First-principles data

At the Boltzmann equation in PET-MAD, on a structure that the potential relaxed and DFT didn't level, Ca2Pt3O8 in R-3m (temperature: 300) shows a MLIP-BTE fraction of phonon thermal conductivity arising from intermode tunneling at room temperature of 1 %, a four-phonon scattering fraction for heat-carrying phonons at room temperature (BTE, MLIP) of 3 % and a phonon MFP at 50% of cumulative κL at room temperature from the Boltzmann transport equation with an MLIP of 101.9 nm.

According to r2SCAN+rVV10, Sc4AgC2I in P2/m has an enthalpy of formation of -0.66 eV/atom.

At the r2SCAN, from the optical spectrum level, TlCa₂ in P6₃/mmc (wavelength: 300, thickness: 10) shows a plasma frequency ωp of the free electrons of 3.05 eV.

At the r2SCAN+rVV10 level, sulvanite Cu3NbS4 in P-43m shows a crystal density of 4.25 g/cc, an E_compound − E_competing phases of -28 meV per atom and a cohesive energy of 4.62 eV/atom.

According to DFT (r2SCAN), Mg2IrH4 in C2/m has an enthalpy of formation of -0.43 eV/atom.

At the DFT (r2SCAN) level, Al₂MgB₆ in P6/mmm shows a λep⟨(ħω)²⟩ with the r²SCAN functional of 1209 meV² and an ω_log of 53.5 meV.

According to G₀W₀@r2SCAN, LiSi₂As₃ in Cc has a G0W0-corrected r2SCAN minimum direct band gap of 1.65 eV and a ΔEg (direct minus fundamental, G0W0 from r²SCAN) of 0.20 eV.

According to DFT (r2SCAN), NbPS in Immm has a square root of the Fermi-surface average of v_F² of 3.19 10⁵ m/s and a plasma frequency anisotropy ωp,max/ωp,min of 1.80.

Experiment gives SrGeO3 (C2/c) a volume of 15.91 Å³/atom (293 K, diffraction). According to DFT (r2SCAN), strontium germanate in P6₃/mmc has a volume per atom of 11.7 Å³/atom.

At the HSE06, on the structure from r2SCAN, of the electrons alone, at long wavelengths level, HfO(ClO2)2 in I212121 shows a HSE06 birefringence of 0.067 and a refractive index from the HSE06 hybrid functional of 1.711.

According to DD-r2SCANH with spin-orbit coupling, TlBrO3 in R3m has a calculated band-gap energy of 5.79 eV.

When Zr3Si2 (P4/mbm) is measured, the formation enthalpy is -92 kcal/mol (tetragonal). At the DFT-PBEsol level, Zr₃Si₂ in P4/mbm shows an enthalpy of formation of -0.96 eV/atom.

When NaAlSi3O8 (P-1) is measured, the formation enthalpy is -937.15 kcal/mol (low albite, 298 K). At the DFT (r2SCAN) level, NaAlSi3O8 in P-1 shows an enthalpy of formation of -3.01 eV/atom.

At the r2SCAN, from the optical spectrum level, Y₂LiSi₂ in P4/mbm shows a plasma frequency ωp of the free electrons of 3.10 eV.

According to DFT (r2SCAN), BaInBi in P3m1 has an enthalpy of formation of -0.77 eV/atom.

At the DFT (LDA) level, AlGaY in P6̄m2 shows a net magnetic moment μ of 0.00 μ_B/atom.

At the r2SCAN, from the optical spectrum level, AlAuMg in F4̄3m shows a plasma frequency ωp of the free electrons of 7.78 eV.

According to DFT (r2SCAN), MgSiF6 in R-3 (remark: without LO-TO splitting) has a highest optical phonon frequency at Γ of 728 1/cm.

At the r2SCAN with the coupling to phonons level, perovskite AlSc₃N shows an electronic heat capacity coefficient γel (r2SCAN functional) of 6.92 mJ/(mol K²).

In experiments on NH4Br (P4/nmm), the volume is 11.70 Å³/atom (diffraction). According to r2SCAN+D4, γ-ammonium bromide in P4/nmm has a volume per atom of 10.9 Å³/atom.

At the r2SCAN+rVV10 level, SrMg5Sb2As2 in P-3m1 shows a CBM effective mass of 0.38 m0.

According to r2SCAN+rVV10, Be₄NaP₃ in Cmcm has an enthalpy of formation of -0.45 eV/atom.

According to TASK, Ra2SrBr6 in Immm has a calculated band-gap energy of 7.15 eV.

At the PBEsol, for the best-conducting or the mean polarisation level, PbBa₂TlO₆ in Fm3̄m (wavelength: 633, thickness: 200) shows an energy of the lowest-lying plasmon mode for the most conducting or the mean polarization of 1.86 eV.